First-principles data

Q: What does PBEsol give for TiTaNb₂Mo₄ (space group R3̄m) (in the unit cell of TiTaW₂Mo₄)?
A: The density of states within about 0.2 eV of the Fermi level is 0.846 states/eV per atom.

Q: What does MS2 give for Ni₆InSb (space group P6̄m2)?
A: The density of states within about 0.2 eV of the Fermi level is 0.742 states/eV per atom.

Task: estimate the r2SCAN-L result for TiN ([001], [110] shear strain component = +1.2%).
Answer: density of states within about 0.2 eV of the Fermi level 0.433 states/eV per atom, mean Fermi velocity 6.819 10⁵ m/s, energy relative to the unstrained cell 0.735 meV/atom and shear stress 2.079 GPa

Q: What does r²SCAN give for GaInNAs (space group Pmn2₁) (-3% biaxial strain parallel to (001), zero out-of-plane strain)?
A: The density of states within about 0.2 eV of the Fermi level is 0.014 states/eV per atom, the energy relative to the unstrained cell is 24.59 meV/atom and the mean in-plane stress, positive in tension is -7.500 GPa.

Task: estimate the PBEsol result for NiCuAl (space group Cmcm) ((010) in-plane biaxial strain of -2.4%).
Answer: density of states within about 0.2 eV of the Fermi level 0.282 states/eV per atom, energy relative to the unstrained cell 13.83 meV/atom and mean in-plane stress, positive in tension -8.358 GPa

Q: What does rMS-RPBEl give for Pt2AuZn (space group Pmm2)?
A: The density of states within about 0.2 eV of the Fermi level is 0.456 states/eV per atom and the mean Fermi velocity is 5.766 10⁵ m/s.

Q: What does r²SCAN give for RuRh₂Ag (space group P3m1)?
A: The density of states within about 0.2 eV of the Fermi level is 1.318 states/eV per atom and the mean Fermi velocity is 3.062 10⁵ m/s.

Q: What does LDA give for tetragonal SnO (under uniaxial strain of -1% in the [110] direction)?
A: The density of states within about 0.2 eV of the Fermi level is 0.048 states/eV per atom.

Task: estimate the r²SCAN result for CaAg₅ (space group F4̄3m).
Answer: density of states within about 0.2 eV of the Fermi level 0.415 states/eV per atom, Drude plasma energy (mean over directions) 5.904 eV and resistivity times mean free path, ρλ (mean over directions) 12.77 10⁻¹⁶ Ω m²

In the lab, Mo (Im-3m) shows a plasma energy of 7.5 eV. In the lab, Mo (Im-3m) shows a product of resistivity and mean free path of 6.2 10⁻¹⁶ Ω m² (film, 295 K, by Fuchs' model, Fuchs-Sondheimer fit of resistivity against thickness).
Task: estimate the AM05 result for Mo.
Answer: density of states within about 0.2 eV of the Fermi level 0.620 states/eV per atom, mean Fermi velocity 7.981 10⁵ m/s, Drude plasma energy (mean over directions) 8.827 eV and resistivity times mean free path, ρλ (mean over directions) 5.891 10⁻¹⁶ Ω m²

Q: What does HSE06 give for Ta₃B₄ (space group Immm)?
A: The density of states within about 0.2 eV of the Fermi level is 0.229 states/eV per atom.

Task: estimate the HSE06 result for Cr3Si-type V₃Pt ((001) in-plane biaxial strain of +0.8%).
Answer: density of states within about 0.2 eV of the Fermi level 0.933 states/eV per atom, energy relative to the unstrained cell 2.784 meV/atom and mean in-plane stress, positive in tension 4.170 GPa